Hg$_{2}$AsI (R3m), (11$\bar{2}$0) surface plane, film thickness 4.4 Å by PET-OMAD-S (machine-learned potential) -> E$_{surf}$ 0.07 J m-2
PdTaNbS$_{6}$ (Cm), freestanding sheet, N = 2 layers by PBE+D3(BJ) -> energy of cleavage 0.54 J m-2
TiGeSi, (010) surface slab, film thickness ~9 Å, plane indexed on the ordered lattice, Pd replacing the outermost Ge atoms by r²SCAN -> electron work function 4.29 eV
zinc oxide, (10$\bar{1}$0) surface slab, roughly 8 angstroms thick by GGA-PBEsol -> lattice parameter along the a axis 3.232 Å, b 5.217 Å, average nearest-neighbor distance 1.903 Å, vertical distance between the top and bottom atoms 6.604 Å
NbWB$_{2}$ (Amm2), (010) surface plane, film thickness 9.6 Å by LDA -> average DOS within approximately ±0.2 eV of the Fermi level 0.576 states/eV per atom
hcp Mg (P63/mmc) by LDA -> average volume per atom 21.5 A^3/atom [expt.: volume 23.24 Å³/atom (diffraction)]
Ga$_{2}$Al$_{3}$InP$_{4}$As$_{2}$ (Cm) by GFN1-xTB (tight binding) -> average volume per atom 22.5 A^3/atom
CsRbAgSbI$_{6}$ (P4mm) by LAK (remark: doubtful: the cell and its end members may not have kept one structure) -> mixing enthalpy with respect to P4/mmm Cs$_{2}$AgSbI$_{6}$ and P4/mmm Rb$_{2}$AgSbI$_{6}$ -1.160 meV per atom